{"formula": "NiTi2", "sg": "Fm-3m", "case": "Ni_Ti[0], supercell of 24 atoms", "xc": "DFT (PBE)", "average outward displacement of the defect's nearest neighbors [Å]": 0.116, "max. displacement of host atoms [Å]": 0.225}
{"formula": "(11-20) HfVN2 surface", "sg": "P-6m2", "case": "film 4.4 angstroms in thickness", "xc": "DFT (PBEsol)", "E_surf [J/m2]": 2.40}
{"formula": "LiOH", "case": "sheet", "xc": "WC", "EA [eV]": 0.41}
{"formula": "Ca6CoNiTi2O12", "sg": "R32", "xc": "CHGNet 0.3.0 (machine-learned potential)", "bulk modulus B0 [GPa]": 104}
{"formula": "trigonal Te", "sg": "P3121", "case": "(0001) surface, 11.9 Å film", "lab value": "bulk Te (P3121): band gap = 0.33 eV", "xc": "DFT-LDA", "calculated energy band gap [eV]": 0.17}
{"formula": "(0001) hcp Rh surface", "case": "film 6.6 angstroms in thickness", "xc": "DFT-LDA", "remark": "doubtful: it includes the strain energy of another functional's geometry", "E_surf [J/m2]": 2.67}
{"formula": "(11-20) Li3AgPCl surface", "sg": "R3m", "case": "film 14.2 angstroms in thickness", "xc": "r2SCAN meta-GGA", "EA [eV]": 2.62}
{"formula": "CoAl", "sg": "R-3m", "case": "Ru_Co, 1 out of 16", "xc": "optB88-vdW", "remark": "doubtful: it includes the strain energy of another functional's geometry", "substitution energy E_sub [eV]": -0.10}
{"formula": "(1 0 0) In3P2As surface", "sg": "Imm2", "case": "film 6.3 angstroms in thickness", "xc": "HSE06@PBE", "VBM depth below vacuum [eV]": 5.45}
{"formula": "Sc3InAl2Sb6", "sg": "P4mm", "case": "v_Al[0] (site 1 of 2), supercell of 48 atoms", "xc": "DFT (PBE)", "electronic density of states near the Fermi level (within about 0.4 eV) [states/eV per atom]": 0.453}
{"formula": "(1 1 0) face-centered cubic Ti surface", "case": "film 5.7 angstroms in thickness", "lab value": "Ti (P63/mmc): work function = 4.33 eV (approximate)", "xc": "DFT (PBE)", "work function Φ [eV]": 3.38}
{"formula": "Hf2ScN3", "sg": "Immm", "xc": "PET-OMAD-S (machine-learned potential)", "cell volume per atom [Å^3/atom]": 11.3}